We ran DFT (PBE) on GeZrO3 in Amm2 and found that its density is 4.837 g/cm³, its mean distance to the nearest neighbour is 1.958 Å, its lattice constant a is 4.040 Å, its lattice constant b is 5.839 Å, its lattice constant c is 6.166 Å and its mean distance from the Zr site to its 6 nearest neighbours is 2.127 Å.
When rhombohedral SbI3 in R-3 is calculated with HSE06@PBE, the theoretical band gap is 2.64 eV. Measurements on SbI3 (R-3) find a band gap of 2.1 eV (single crystal, 295 K, optical absorption).
When tetragonal O4 Ta1 in P4/mcc, no. 124 is calculated with DFT (PBEsol), the volume is 10.5 Å³ per atom.
We ran DFT (PBEsol) on monoclinic As2 Ga1 In2 P1 in Cm, no. 8 (-1% equibiaxial strain in (001)) and found that its energy relative to the unstrained cell is 1.727 meV/atom and its mean in-plane stress, positive in tension is -1.105 GPa.
We ran hybrid DFT (HSE06) on B3P2As in Cmc21 and found that its theoretical smallest direct gap is 2.057 eV.
When orthorhombic Mo1 Se8 W3 in Pmm2, no. 25 (+3% equibiaxial strain in (010)) is calculated with PET-OMAD-S+D3(BJ) (machine-learned potential), the energy relative to the unstrained cell is 25.13 meV/atom and the mean in-plane stress, positive in tension is 6.807 GPa.
When orthorhombic Ge1 Hf1 O4 in Pmn21, no. 31 is calculated with CHGNet 0.3.0 (machine-learned potential), the bulk modulus is 208 GPa. In the lab, Ge1 Hf1 O4 (I41/a) shows a bulk modulus of 242 GPa.
We ran MACE-MPA-0 (machine-learned potential) on rhombohedral Ge5 Pb1 Sn4 in R3m, no. 160 and found that its elastic constant C44 is 11.35 GPa, its Poisson's ratio (Hill average) is 0.343, its longitudinal speed of sound in a polycrystal is 3.263 km/s, its transverse speed of sound in a polycrystal is 1.594 km/s and its elastic Debye temperature is 171.8 K.
When tetragonal Cs1 F2 Rb1 in P4/mmm, no. 123 is calculated with DFT (PBE), the lattice constant a is 4.209 Å, the lattice constant c is 5.943 Å, the density is 4.043 g/cm³ and the mean distance to the nearest neighbour is 2.972 Å.
When zircon DyVO4 is calculated with PBE+U, the formation energy is -3.22 eV per atom.
When Pb3Hg3STe5 in Pmmm (on the lattice of Pb3Sn3STe5) is calculated with DFT (r2SCAN), the mean distance to the nearest neighbour is 3.139 Å and the mean distance from the Hg site to its 6 nearest neighbours is 3.191 Å.
We ran r2SCAN+D3(BJ) on nevskite (BiSe) in P-3m1 (-0.5% biaxial strain in the (0001) plane) and found that its energy relative to the unstrained cell is 0.388 meV/atom and its mean in-plane stress, positive in tension is -0.395 GPa.